Compound; Space group; System; experiment; Theory; Remark; Highest-frequency Γ mode without LO–TO splitting [1/cm]
kesterite SnZnCu₂S₄; -; under uniaxial strain of +3% in the [001] direction; unstrained SnZnCu2S4 (I-4): highest zone-centre phonon = 352 cm⁻¹ (single crystal, polarised Raman scattering); HSE12s; without LO-TO splitting; 359
Zn₂Al₂Ba; #139; -; -; DFT-HSE06; without LO-TO splitting; 215
InCuSb; #129; -; -; DFT-PBEsol; without LO-TO splitting; 159
Bi2S3; R-3c; -; -; DFT-r2SCAN; without LO-TO splitting; 288
Sn2S2SeTe; P3m1; -; -; rVV10; without LO-TO splitting; 288
Zr4GaGeC2; P-6m2; -; -; PET-OMAD-S (machine-learned potential); without LO-TO splitting; 580
HgRb₂SiSe₄; #121; at the lattice parameters of K₂HgSiSe₄; -; DFT-PBEsol; without LO-TO splitting; 395
Ba2LaNbO6; C2/m; +1% uniaxial strain along [100]; -; LC-ωPBE; without LO-TO splitting; 804
Zn₂SSe; #156; -; -; DFT-PBEsol; without LO-TO splitting; 302
SnTiS2Se2; P3m1; -; -; r2SCAN+rVV10; without LO-TO splitting; 351
IrN2; P21/c; +0.75% uniaxial strain along [100]; -; DFT-r2SCAN; without LO-TO splitting; 871
K2Na2OSe; P4mm; +1.6% biaxial strain in the (100) plane; -; DFT-PBEsol; without LO-TO splitting; 246
Ni₃Cd₂Si; #166; -; -; DFT-r2SCAN; without LO-TO splitting; 389
Mo₅ZrGe₂; #115; -; -; DFT-PBEsol; without LO-TO splitting; 337
InAs; #205; -; InAs (zinc blende, F-43m): highest zone-centre phonon = 218.7 cm⁻¹ (300 K, micro-Raman backscattering); PET-MAD-S 1.6+D3(BJ) (machine-learned potential); without LO-TO splitting; 219
Sc4Zr2Bi2ON; I4/mmm; -; -; DFT-PBEsol; without LO-TO splitting; 472